Simulation summary

tetragonal CuPN2 in I-42d, no. 122 by a photovoltaic cell's simulation (drift-diffusion, with HSE06's gap and AMSET on r2SCAN's bands) → cell efficiency in sunlight 0.1 %, fill factor in sunlight 73 %, short-circuit current per watt in sunlight 1 mA/W, open-circuit voltage in sunlight 2.20 V
monoclinic SnAsSe in C2/m, no. 12 by hybrid DFT (HSE06) → calculated least direct gap 1.23 eV, calculated band gap with spin-orbit coupling 0.85 eV
hcp Ru in P6_3/mmc, no. 194 by DFT (r2SCAN) → volume 13.5 Å³/atom; vs experimental value: volume 13.57 Å³/atom (diffraction)
SrNi4Sn2 in I4/mcm by DFT (r2SCAN) → net moment 0.00 μB/atom
rhombohedral Ti5CO2N2 in R-3m, no. 166 by the RPA on the bulk modulus (on r2SCAN's orbitals) → bulk modulus by the RPA 245 GPa
monoclinic Li2CrF6 in P2_1/c, no. 14 by r2SCAN+U (remark: the magnetic order is undecided) → net moment 0.22 μB/atom
rhombohedral Ba2CaB6O12 in R-3, no. 148 by DFT (r2SCAN) → bulk modulus 56 GPa
GdFeO3-type TmVO3 by DFT (r2SCAN) → density 8.17 g/cm³, energy above competing phases -27 meV/atom